DFT results

Calculations on a two-dimensional (2D) nanosheet of Co1 Mo1 S2 Se2 (-3% uniaxial strain in its plane, at right angles to a shortest lattice vector) with GGA-PBE yield a lattice parameter a of 3.197 Å, a b-axis lattice constant of 5.657 Å, an average nearest-neighbor distance of 2.345 Å, a vertical distance between the top and bottom atoms of 3.213 Å, a smallest first-neighbour distance of cobalt of 2.257 Å and a longest Co bond length in the first coordination shell of 2.459 Å.
Calculations on Fe1 Ga8 Pr2 (P4/mmm) with GGA-PBE yield a lattice parameter a of 4.335 Å and a unit-cell parameter c of 11.54 Å.
Calculations on As1 Bi3 Ca2 Mg4 (P3m1) with r²SCAN yield a lattice parameter a of 4.648 Å, a unit-cell parameter c of 15.13 Å, a mass density of 5.160 g/cm^3 and an average nearest-neighbor distance of 2.899 Å.
With GGA-PBEsol, we obtain for ordered ScIn0.5Ga0.5O3 (R3) (-2.4% uniaxial strain along [11-20]) a lattice parameter a of 5.282 Å, a unit-cell parameter c of 14.29 Å, a mass density of 5.442 g/cm^3, an average nearest-neighbor distance of 2.005 Å, a smallest first-neighbour distance of indium of 2.110 Å and a longest In bond length in the first coordination shell of 2.294 Å.
With GGA-PBE, we obtain for O6 Si2 Zr1 (C2) (-1% uniaxial strain along [100]) a lattice parameter a of 9.882 Å, a b-axis lattice constant of 5.010 Å, a unit-cell parameter c of 5.928 Å, a mass density of 2.756 g/cm^3, an average nearest-neighbor distance of 1.668 Å and a smallest first-neighbour distance of silicon of 1.628 Å.
With GGA-PBEsol, we obtain for ordered In0.5Al0.5Sb (P-4m2) (-0.75% biaxial strain in the (001) plane) a lattice parameter a of 4.439 Å, a unit-cell parameter c of 6.353 Å, a mass density of 5.111 g/cm^3, an average nearest-neighbor distance of 2.701 Å, a smallest first-neighbour distance of aluminum of 2.672 Å and a longest Al bond length in the first coordination shell of 2.672 Å.
Calculations on Ti1 W6 (Fmmm) (+1.2% biaxial strain in the (001) plane) with GGA-PBEsol yield a lattice parameter a of 3.187 Å, a b-axis lattice constant of 4.528 Å, a unit-cell parameter c of 30.88 Å, a mass density of 17.16 g/cm^3, an average nearest-neighbor distance of 2.715 Å and a smallest first-neighbour distance of tungsten of 2.708 Å.
Calculations on K1 La1 O6 Sn2 (P4/mmm) with r²SCAN yield a lattice parameter a of 4.055 Å, a unit-cell parameter c of 8.167 Å, a mass density of 6.325 g/cm^3, an average nearest-neighbor distance of 2.186 Å, a smallest first-neighbour distance of oxygen of 2.006 Å and a longest O bond length in the first coordination shell of 2.077 Å.
With GGA-PBEsol, we obtain for Al1 Co2 Si2 (P-3m1) a lattice parameter a of 3.892 Å, a unit-cell parameter c of 4.577 Å, a mass density of 5.560 g/cm^3 and an average nearest-neighbor distance of 2.269 Å.
With GGA-PBE, we obtain for Ge1 Hf2 (I4/mcm) (-2% biaxial strain in the (001) plane) a lattice parameter a of 6.499 Å, a unit-cell parameter c of 5.391 Å, a mass density of 12.53 g/cm^3, an average nearest-neighbor distance of 2.766 Å, a smallest first-neighbour distance of hafnium of 2.801 Å and a longest Hf bond length in the first coordination shell of 3.472 Å. In the lab, unstrained Ge1 Hf2 (I4/mcm) shows a = 6.595 Å (polycrystal, powder X-ray diffraction).
With GGA-PBE, we obtain for TaWC2 (R-3m) a lattice parameter a of 3.134 Å, a unit-cell parameter c of 15.31 Å, a mass density of 14.87 g/cm^3 and an average nearest-neighbor distance of 2.209 Å.
With rVV10, we obtain for C2 Fe1 N2 S2 (P-1) a lattice parameter a of 3.664 Å, a b-axis lattice constant of 5.434 Å, a unit-cell parameter c of 5.853 Å, a mass density of 2.612 g/cm^3, an average nearest-neighbor distance of 1.417 Å and a smallest first-neighbour distance of carbon of 1.176 Å.
Calculations on YScTa2O8 (P2) (+0.5% biaxial strain in the (001) plane) with GGA-PBEsol yield a lattice parameter a of 4.986 Å, a b-axis lattice constant of 5.679 Å, a unit-cell parameter c of 5.158 Å, a mass density of 7.104 g/cm^3, an average nearest-neighbor distance of 1.967 Å and a smallest first-neighbour distance of scandium of 2.104 Å.
With GGA-PBE, we obtain for Ge1 O4 Ti1 (Cmmm) (-1.6% biaxial strain in the (001) plane) a lattice parameter a of 6.374 Å, a b-axis lattice constant of 6.401 Å, a unit-cell parameter c of 2.949 Å, a mass density of 5.092 g/cm^3, an average nearest-neighbor distance of 1.922 Å and a smallest first-neighbour distance of titanium of 1.946 Å.
Calculations on Hf1 O8 Ta3 (R-3) (at 1.5 GPa) with GGA-PBEsol yield a lattice parameter a of 7.270 Å, a unit-cell parameter c of 8.440 Å, a mass density of 10.95 g/cm^3, an average nearest-neighbor distance of 2.035 Å, a smallest first-neighbour distance of tantalum of 2.014 Å and a longest Ta bond length in the first coordination shell of 2.099 Å.
With GGA-PBEsol, we obtain for Ga1 In1 O3 (Cm) (+0.75% uniaxial strain along [010]) a lattice parameter a of 12.47 Å, a b-axis lattice constant of 3.254 Å, a unit-cell parameter c of 6.026 Å, a mass density of 6.397 g/cm^3, an average nearest-neighbor distance of 1.943 Å and a smallest first-neighbour distance of oxygen of 1.851 Å.